Calculated properties

LDA run on Ni2Fe2Co3 (space group Cm, #8) finished: net magnetization = 1.42 μB per atom
HSE06 run on MgZnSi2O6 (space group C2/c, #15) finished: calculated band gap = 6.00 eV
r2SCAN run on Ir5GaAl4 (space group P4/mmm), neutral Ir-on-Al antisite (site 2 of 2), 40-atom cell, from the pure elements finished: energy of formation = 3.99 eV
r2SCAN run on Mn2AlSi (space group P4/mmm, #123), arsenic incorporated on the silicon sublattice (AsSi), 1 out of 8 (remark: doubtful: it includes the strain energy of another functional's geometry) finished: ΔE_sub = 1.34 eV
HISS run on Sr2AlGeP (space group P2_1/m, #11), (010) surface plane, d_slab = 12.7 Å (remark: doubtful: it includes the strain energy of another functional's geometry) finished: surface energy σ = 0.91 J/m^2
r2SCAN+D3(BJ)+SOC run on Ga5NPAs3 (space group Cm) (remark: doubtful: the gap is so narrow that the bands may be inverted) finished: hole effective mass m_h* harmonically averaged over directions = 0.080 m_e
optPBE-vdW run on Ti3Ta2NbRu6 (space group I4mm, #107), neutral ruthenium monovacancy (VRu) (site 1 of 3), vs. pure elements, 24 atoms/cell (remark: doubtful: it includes the strain energy of another functional's geometry) finished: energy of formation = 1.49 eV
HISS run on Ti5NiGa4 (space group P4/mmm, #123), (110) surface plane, d_slab = 7.8 Å (remark: doubtful) finished: DOS within ~0.2 eV of E_F = 0.607 states/eV per atom
BEEF-vdW run on Hf3Te2 (space group I4/mmm, #139), zinc incorporated on the hafnium sublattice (ZnHf) (10-fold site), 1 out of 15 finished: DOS within ~0.4 eV of E_F = 0.560 states/eV per atom
mBEEF run on Zn2InAsN4 (space group Pmn2_1, #31) finished: hole effective mass m_h* harmonically averaged over directions = 0.463 m_e
PBEsol run on Np2Ni2In (space group P4/mbm, #127), gallium incorporated on the indium sublattice (GaIn), 1 out of 6 (remark: not the ground state) finished: DOS within ~0.4 eV of E_F = 2.659 states/eV per atom, degree of spin polarisation around E_F = 72.76 %, net spin magnetic moment per cell = 42.78 Bohr magnetons, highest spin magnetic moment among all atomic sites = 3.177 Bohr magnetons
r2SCAN run on MgLa4N (space group P-1) finished: DOS within ~0.4 eV of E_F = 0.998 states/eV per atom
optPBE-vdW run on Sr3V2O8 (space group R-3m), Rb substituting for Sr (6-fold site), 1 in 12 (remark: doubtful: it includes the strain energy of another functional's geometry) finished: ΔE_sub = 5.18 eV
HISS run on La3Pt2CuIn3 (space group P-62m, #189), (10-10) surface plane, d_slab = 20.0 Å finished: DOS within ~0.2 eV of E_F = 0.522 states/eV per atom
r2SCAN+D3(BJ) run on HfTiTe4 (space group P-3m1, #164) finished: DOS within ~0.4 eV of E_F = 0.369 states/eV per atom
HISS run on Ti2NbGe2 (space group P4/mbm) finished: DOS within ~0.4 eV of E_F = 0.366 states/eV per atom
PBEsol run on MgPd6Ag5 (space group Cmmm) (remark: without LO-TO splitting) finished: ω_max(Γ) = 253 1/cm
MS-B86bl run on Sr2Zn2Sb2O (space group P6_3/mmc, #194) finished: calculated largest energy gap near the Fermi level = 0.646 eV, calculated electronic gap between occupied and empty levels = 0.646 eV
GAM run on tetragonal ZnV2O4, ruthenium incorporated on the vanadium sublattice (Ru_V), 1 out of 8 finished: DOS within ~0.4 eV of E_F = 0.676 states/eV per atom, degree of spin polarisation around E_F = 8.75 %, net spin magnetic moment per cell = 1.399 Bohr magnetons, highest spin magnetic moment among all atomic sites = 1.849 Bohr magnetons
optB88-vdW run on Nb2Rh9Zn (space group P4/mmm) (remark: doubtful: it includes the strain energy of another functional's geometry) finished: E_form = -0.39 eV atom⁻¹
HSE12s run on orthorhombic CuGeO3 (space group Pmma), Cr substituting for Ge, 1 in 6 (remark: not the ground state) finished: calculated largest energy gap near the Fermi level = 3.468 eV, calculated electronic gap between occupied and empty levels = 3.468 eV, net spin magnetic moment per cell = 8 Bohr magnetons, highest spin magnetic moment among all atomic sites = 1.725 Bohr magnetons [observed: undoped CuGeO3 (orthorhombic chain germanate, Pmma): band gap = 3.5 eV (optical absorption)]
LDA (VWN) run on Ni5As (space group C2/m, #12), (110) surface plane, d_slab = 12.2 Å finished: DOS within ~0.2 eV of E_F = 1.397 states/eV per atom
PET-OMat-S (machine-learned potential) run on Li2BaSrBi2 (space group P-3m1) finished: softest optical mode frequency at q = 0 (negative if unstable) = 50.96 1/cm
HSE06 run on V (space group Im-3m), (111) surface, 7.7 Å film (remark: doubtful: it includes the strain energy of another functional's geometry) finished: surface energy σ = 2.84 J/m^2 [observed: V (bcc, Im-3m): mean surface energy = 2.5 J/m²]
MACE-MPA-0 (machine-learned potential) run on Li2H2Zn2C2SeO7 (space group Cm, #8), pair in the close arrangement finished: energy change ΔE on forming the pair from isolated defects = 0.193 eV
HSE06 run on Fr3TeSe (space group P-6, #174), neutral selenium monovacancy (VSe), cell size N_atoms = 30 finished: calculated largest energy gap near the Fermi level = 2.016 eV, calculated electronic gap between occupied and empty levels = 2.016 eV
HSE06 run on SrZnOTe (space group P63mc), (11-20) surface, 6.2 Å film finished: ionization potential = 5.33 eV
PBEsol run on Au2Cu2Sn3Bi (space group P3m1, #156), (11-20) surface plane, d_slab = 4.3 Å finished: work function Φ = 4.43 eV
GAM run on H3CdSI3 (space group P1) finished: average high-frequency dielectric constant = 3.784, zero-frequency electronic refractive index (directional average) = 1.945
rMS-RPBEl run on Ti3Nb3Al10 (space group Cmmm, #65), neutral antisite titanium on the aluminum sublattice (TiAl) (next to 8 Al and 4 Nb), vs. pure elements, 32 atoms/cell (remark: doubtful: it includes the strain energy of another functional's geometry) finished: energy of formation = 0.08 eV
HSE06 run on Y6NiBr10 (space group P-1, #2), tellurium incorporated on the bromine sublattice (TeBr) (site 4 of 5), 1 out of 20 finished: calculated largest energy gap near the Fermi level = 0.660 eV, calculated electronic gap between occupied and empty levels = 0.660 eV, net spin magnetic moment per cell = 1 Bohr magnetons, highest spin magnetic moment among all atomic sites = 0.152 Bohr magnetons
r2SCAN+SOC run on AgIn2 (space group Fm-3m) (remark: doubtful) finished: DOS within ~0.4 eV of E_F = 0.330 states/eV per atom